First-principles data

Q: What does PBE+D3(BJ) give for Ga₂B₄N₅As (P3m1) (under an applied pressure of 1 GPa)?
A: The ΔV/V_0 is -2.409 %.

Task: estimate the optB88-vdW result for PbZn₄Se₅ (I4/mmm) (under an applied pressure of 3 GPa) (remark: doubtful).
Answer: electronic density of states near the Fermi level (within about 0.2 eV) 0.143 states/eV per atom

Task: estimate the PET-OMAD-S+D3(BJ) (machine-learned potential) result for ordered W₀.₅Mo₀.₅S₂ (P6̄m2) ((0001) in-plane biaxial strain of +3%).
Answer: energy difference ΔE with respect to the unstrained lattice 27.09 meV/atom and mean in-plane stress σ_∥ (positive = tensile) 8.397 GPa

Experimentally, Mg0.2Zn0.8O (wurtzite, P63mc) has a band gap of 3.58 eV (film, 300 K, UV-Vis transmittance and reflectance).
Task: estimate the DFT (PBE) result for ordered Mg₀.₂Zn₀.₈O (R3m) ((0001) in-plane biaxial strain of +4.5%).
Answer: calculated band gap 0.77 eV

Q: What does DFT (PBE) give for In2S3 (R-3c) (+1.6% biaxial strain in the (0001) plane)?
A: The energy difference ΔE with respect to the unstrained lattice is 4.771 meV/atom and the mean in-plane stress σ_∥ (positive = tensile) is 2.088 GPa.

Task: estimate the PET-OMat-S (machine-learned potential) result for Ni₅In₄Sn (Cm).
Answer: modulus of rigidity (Hill average) 25.77 GPa, isotropic Young's modulus in the Voigt–Reuss–Hill (VRH) scheme 70.29 GPa, Voigt-Reuss-Hill Poisson ratio ν_VRH 0.363, longitudinal sound velocity v_l (polycrystalline) 3.757 km s⁻¹, speed of sound (shear waves, polycrystal) 1.740 km s⁻¹ and θ_D from the mean sound velocity 226.9 K

Task: estimate the vdW-DF-C09 result for CdCl2-type NiI2 (R-3m) (remark: not the ground state).
Answer: minimum optical phonon frequency ω_min at the Γ point (imaginary modes negative) 83.20 cm^-1

Experiment gives MnSb (P63/mmc) a volume of 21.26 Å³/atom (diffraction).
Task: estimate the DFT (PBE) result for NiAs-type MnSb (P63/mmc).
Answer: volume per atom 20.1 Å³/atom